Calculated properties

PBE gives TiMoCN (space group P3m1) a density of states N(E) averaged over approximately E_F ± 0.2 eV of 0.493 states/eV per atom and a ⟨v_F⟩ of 3.136 10⁵ m/s.

optB88-vdW predicts that PtBi₂ (space group I4/mmm, No. 139) (-1% (001) biaxial strain) has a density of states N(E) averaged over approximately E_F ± 0.2 eV of 0.471 states/eV per atom, a ΔE vs. the undeformed cell of 1.376 meV/atom and an average in-plane stress (tensile positive) of -0.962 GPa.

LDA predicts that TmAgGe (space group P6̄2m, No. 189) (-4.5% (0001) biaxial strain) has a density of states N(E) averaged over approximately E_F ± 0.2 eV of 3.825 states/eV per atom, a spin polarization near E_F of -88.32 %, a largest on-site spin moment of 1.358 Bohr magnetons, a ΔE vs. the undeformed cell of 37.04 meV/atom and an average in-plane stress (tensile positive) of -7.430 GPa. In experiments on unstrained TmAgGe (hexagonal distorted kagome, P-62m), the ordered moment is 6.3 μB (single crystal, for Tm, 2 K, single-crystal neutron diffraction refinement).

rSCAN gives BP (space group Fm3̄m, No. 225) a density of states N(E) averaged over approximately E_F ± 0.2 eV of 0.351 states/eV per atom and a ⟨v_F⟩ of 11.59 10⁵ m/s.

AM05 predicts that B1 YAs has a density of states N(E) averaged over approximately E_F ± 0.2 eV of 0.117 states/eV per atom, a free-carrier plasma energy averaged over all directions of 2.560 eV and an orientation-averaged ρλ product of 54.88 10⁻¹⁶ Ω m².

PBEsol predicts that a freestanding sheet of Mn₂VSbTe₅ (biaxially strained in plane by +1%) has a density of states N(E) averaged over approximately E_F ± 0.2 eV of 0.605 states/eV per atom, a spin polarization near E_F of 54.35 %, a largest on-site spin moment of 4.074 Bohr magnetons, a ΔE vs. the undeformed cell of 0.684 meV/atom and an average in-plane stress σ_2D (+ tensile, − compressive) of 1.021 N/m.

r2SCAN gives SnGeSi (space group Imm2, No. 44) (-0.8% (100) biaxial strain) a density of states N(E) averaged over approximately E_F ± 0.2 eV of 0.037 states/eV per atom, a ΔE vs. the undeformed cell of 1.700 meV/atom and an average in-plane stress (tensile positive) of -1.259 GPa.

PBEsol gives Ag₂PdSn (space group Pmmn, No. 59) a density of states N(E) averaged over approximately E_F ± 0.2 eV of 0.357 states/eV per atom.

PBE predicts that fcc Li has a density of states N(E) averaged over approximately E_F ± 0.2 eV of 0.499 states/eV per atom, a ⟨v_F⟩ of 7.899 10⁵ m/s, a free-carrier plasma energy averaged over all directions of 6.644 eV and an orientation-averaged ρλ product of 9.363 10⁻¹⁶ Ω m². Measurements on Li (Im-3m) find a plasma energy of 6.4 eV (Drude fit to optical data).

PBE gives TiTaRu₂ (space group P4/mmm, No. 123) a density of states N(E) averaged over approximately E_F ± 0.2 eV of 0.775 states/eV per atom and a ⟨v_F⟩ of 3.440 10⁵ m/s.

WC predicts that ThGeSe (space group I4/mmm) (+1.2% uniaxial strain along [100]) (remark: doubtful) has a density of states N(E) averaged over approximately E_F ± 0.2 eV of 0.185 states/eV per atom.

r2SCAN predicts that TiPtPd₂Si₄ (space group Pm, No. 6) (shear strain of +6.75% between the [010] and [001] directions) (remark: doubtful: it relaxed to a cell whose proportions differ from the given one's by over 8%) has a density of states N(E) averaged over approximately E_F ± 0.2 eV of 0.469 states/eV per atom, a ΔE vs. the undeformed cell of 13.81 meV/atom and a σ_shear of 4.270 GPa.

rev-vdW-DF2 gives Sr2NbTiO6 (space group P4/mmm) (+1.5% biaxial strain in the (100) plane) a density of states N(E) averaged over approximately E_F ± 0.2 eV of 0.204 states/eV per atom, a ΔE vs. the undeformed cell of 6.820 meV/atom and an average in-plane stress (tensile positive) of 5.391 GPa.

PBE gives a freestanding sheet of NbWTe₄ (biaxially strained in plane by +3%) a density of states N(E) averaged over approximately E_F ± 0.2 eV of 0.672 states/eV per atom, a ΔE vs. the undeformed cell of 15.06 meV/atom and an average in-plane stress σ_2D (+ tensile, − compressive) of 2.128 N/m.

r2SCAN predicts that Co₃Fe (space group Pm3̄m, No. 221) has a density of states N(E) averaged over approximately E_F ± 0.2 eV of 0.583 states/eV per atom, a ⟨v_F⟩ of 4.978 10⁵ m/s, a spin polarization near E_F of -58.49 % and a largest on-site spin moment of 2.870 Bohr magnetons.

PBEsol gives Ti₃Ni₃Al₂ (space group Pm, No. 6) ([001] axis strained uniaxially by +1%) a density of states N(E) averaged over approximately E_F ± 0.2 eV of 0.880 states/eV per atom, a ΔE vs. the undeformed cell of 0.856 meV/atom and a σ_uniaxial (tensile > 0) of 2.019 GPa.

PBE predicts that Al₂B₂N₃As (space group Amm2, No. 38) has a density of states N(E) averaged over approximately E_F ± 0.2 eV of 0.128 states/eV per atom.

r2SCAN gives MnCo (space group P6̄m2, No. 187) ([0001] axis strained uniaxially by +1.5%) a density of states N(E) averaged over approximately E_F ± 0.2 eV of 1.329 states/eV per atom, a ⟨v_F⟩ of 3.179 10⁵ m/s, a ΔE vs. the undeformed cell of 3.520 meV/atom and a σ_uniaxial (tensile > 0) of 7.360 GPa.

r2SCAN gives ordered W₀.₅Mo₀.₅N (space group P3̄m1, No. 164) (+3.6% (0001) biaxial strain) a density of states N(E) averaged over approximately E_F ± 0.2 eV of 0.433 states/eV per atom and a ⟨v_F⟩ of 7.159 10⁵ m/s.

r2SCAN predicts that Zr₂TiNiSi₄ (space group Pm, No. 6) ([010] axis strained uniaxially by -1%) has a density of states N(E) averaged over approximately E_F ± 0.2 eV of 0.436 states/eV per atom, a ΔE vs. the undeformed cell of 0.949 meV/atom and a σ_uniaxial (tensile > 0) of -1.897 GPa.

revTPSS gives PdPt2NiSi4 (space group Pm) a density of states N(E) averaged over approximately E_F ± 0.2 eV of 0.292 states/eV per atom.

RPBE gives BaFe₂P₂ (space group I4/mmm, No. 139) a density of states N(E) averaged over approximately E_F ± 0.2 eV of 0.536 states/eV per atom.

LDA gives RhPtO₄ (space group Cmmm, No. 65) ([010] axis strained uniaxially by +0.75%) (remark: doubtful: the average over energy may be far from the value at the Fermi level itself, and can even change the other way) a density of states N(E) averaged over approximately E_F ± 0.2 eV of 0.667 states/eV per atom.

PBEsol predicts that Sr₂PbMoO₆ (space group Fm3̄m, No. 225) (using the Sr₂CaMoO₆ cell parameters) has a density of states N(E) averaged over approximately E_F ± 0.2 eV of 0.448 states/eV per atom.

r²SCAN+rVV10 predicts that Pd4Ni3 (space group R-3m) (+3% biaxial strain in the (0001) plane) has a density of states N(E) averaged over approximately E_F ± 0.2 eV of 0.893 states/eV per atom, a spin polarization near E_F of -68.73 % and a largest on-site spin moment of 1.147 Bohr magnetons.

LDA gives V₂MnCo (space group P4/mmm, No. 123) a density of states N(E) averaged over approximately E_F ± 0.2 eV of 1.230 states/eV per atom, a ⟨v_F⟩ of 2.223 10⁵ m/s, a spin polarization near E_F of 11.72 % and a largest on-site spin moment of 0.703 Bohr magnetons.

PBEsol predicts that ScIn₃B₃ (space group R3m, No. 160) (+4.5% (0001) biaxial strain) has a density of states N(E) averaged over approximately E_F ± 0.2 eV of 0.384 states/eV per atom, a ΔE vs. the undeformed cell of 24.76 meV/atom and an average in-plane stress (tensile positive) of 4.035 GPa.

PBEsol predicts that B2 RuAl (space group Pm3̄m, No. 221) (+1% (111) biaxial strain) has a density of states N(E) averaged over approximately E_F ± 0.2 eV of 0.805 states/eV per atom, a ⟨v_F⟩ of 5.500 10⁵ m/s, a ΔE vs. the undeformed cell of 3.498 meV/atom and an average in-plane stress (tensile positive) of 4.319 GPa.

PBEsol predicts that BaCoS2 (space group P4/nmm) has a density of states N(E) averaged over approximately E_F ± 0.2 eV of 0.687 states/eV per atom, a spin polarization near E_F of -6.17 % and a largest on-site spin moment of 0.096 Bohr magnetons. Experiment gives it an ordered moment of 3 μB (for Co, roughly, by neutron diffraction, on a powder).

SCAN predicts that PbPd₂O₃ (space group Cmmm, No. 65) has a density of states N(E) averaged over approximately E_F ± 0.2 eV of 0.469 states/eV per atom.

r²SCAN+rVV10 predicts that V₂OTeI₂ (space group P4mm, No. 99) (at 2 GPa) has a density of states N(E) averaged over approximately E_F ± 0.2 eV of 0.746 states/eV per atom.

PBEsol predicts that NbGeCSi (space group P3m1, No. 156) has a density of states N(E) averaged over approximately E_F ± 0.2 eV of 0.345 states/eV per atom and a ⟨v_F⟩ of 5.871 10⁵ m/s.